Calculated properties

r2SCAN gives monoclinic F₂KMg₂NaO₁₀Si₄ [C2] a volume per atom of 12.1 Å³/atom. In the lab, F2KMg2NaO10Si4 (C2/m) shows a volume of 12.02 Å³/atom (diffraction).

HSE06 gives monoclinic Hg₂I₃Te [P2₁/c] a computed minimum vertical gap between the valence and conduction bands of 2.61 eV.